Simulation summary

Q: What does mBJ give for a germanium dopant on a tungsten site in monoclinic strontium tungsten oxide (SrWO4) in C2/c (1 of 4 replaced) (remark: doubtful)?
A: The calculated widest gap near the Fermi level is 2.930 eV.

Q: What does HSE06 give for neutral tellurium on the cadmium site in rhombohedral CdZn3Se2Te2 in R3m (simulation box of 32 atoms)?
A: The calculated widest gap near the Fermi level is 1.084 eV and the calculated gap between filled and empty levels is 1.084 eV.

Task: estimate the HSE06 result for a sulfur dopant on a tellurium site in orthorhombic Cd4Se3Te in Amm2 (1 of 4 replaced).
Answer: calculated widest gap near the Fermi level 1.262 eV and calculated gap between filled and empty levels 1.262 eV

Task: estimate the PBEsol+D3(BJ) result for a selenium dopant on a sulfur site in trigonal MgCd3STe3 in P3m1 (1 of 4 replaced).
Answer: calculated widest gap near the Fermi level 0.699 eV and calculated gap between filled and empty levels 0.699 eV

Task: estimate the PBE0 result for a scandium dopant on a gallium site in 3R-AgGaO2 (1 of 7 replaced).
Answer: calculated widest gap near the Fermi level 2.976 eV and calculated gap between filled and empty levels 2.976 eV
When undoped AgGaO2 (R-3m) is measured, the optical gap is 2.38 eV (optical onset).

Q: What does SCAN0 give for a lead dopant on a silicon site (site 11 of 11) in monoclinic Ge5Si11 in Cm (1 of 22 replaced)?
A: The calculated widest gap near the Fermi level is 1.742 eV and the calculated gap between filled and empty levels is 1.742 eV.

Q: What does DD-RSH-CAM give for Ni substituting for B in w-BN in P63mc (1 in 36) (remark: doubtful)?
A: The calculated widest gap near the Fermi level is 4.389 eV.
Measurements on undoped BN (hexagonal (α-BN), P63/mmc) find a band gap of 6.0 eV (approximate).

Q: What does LDA give for rhombohedral Al5PAs2Sb2 in R3m?
A: The calculated widest gap near the Fermi level is 0.510 eV and the calculated gap between filled and empty levels is 0.510 eV.

Q: What does sX-LDA give for a sulfur dopant on an oxygen site (site 2 of 3) in orthorhombic NO3Br in P212121 (S doping level: 8.33%)?
A: The calculated widest gap near the Fermi level is 3.271 eV and the calculated gap between filled and empty levels is 3.271 eV.

Q: What does r2SCANh give for a sulfur dopant on a selenium site (3-fold site) in triclinic Sb2SeTe2 in P-1 (1 of 6 replaced)?
A: The calculated widest gap near the Fermi level is 0.612 eV and the calculated gap between filled and empty levels is 0.612 eV.
In experiments on undoped Sb2SeTe2 (R-3m), the band gap is 0.34 eV (296 K, optical transmission).

Q: What does ωB97X give for a neutral Pb-on-Ti antisite in BaPbTi2O6 in Amm2 (30-atom cell)?
A: The calculated widest gap near the Fermi level is 8.221 eV and the calculated gap between filled and empty levels is 8.221 eV.

Task: estimate the BEEF-vdW result for triclinic Cd3B2O6 in P-1.
Answer: calculated widest gap near the Fermi level 1.894 eV and calculated gap between filled and empty levels 1.894 eV

Task: estimate the HSE06 result for rhombohedral mercury zinc telluride (Hg3ZnTe4) in R3m.
Answer: calculated widest gap near the Fermi level 0.277 eV and calculated gap between filled and empty levels 0.277 eV

Task: estimate the HSE06 result for orthorhombic LiH2AsOF6 in Imma.
Answer: calculated widest gap near the Fermi level 7.277 eV and calculated gap between filled and empty levels 7.277 eV

Task: estimate the HSE06 result for a lanthanum dopant on an ytterbium site in orthorhombic ytterbium bromide (YbBr2) in Pbcn (1 of 8 replaced) (remark: doubtful: a missing or small moment may come from starting with too little spin, or none; 4f levels left out).
Answer: calculated widest gap near the Fermi level 5.263 eV and calculated gap between filled and empty levels 0.000 eV

Q: What does M08-HX give for monoclinic Cd4HgS4Se in Cm?
A: The calculated widest gap near the Fermi level is 3.654 eV and the calculated gap between filled and empty levels is 3.654 eV.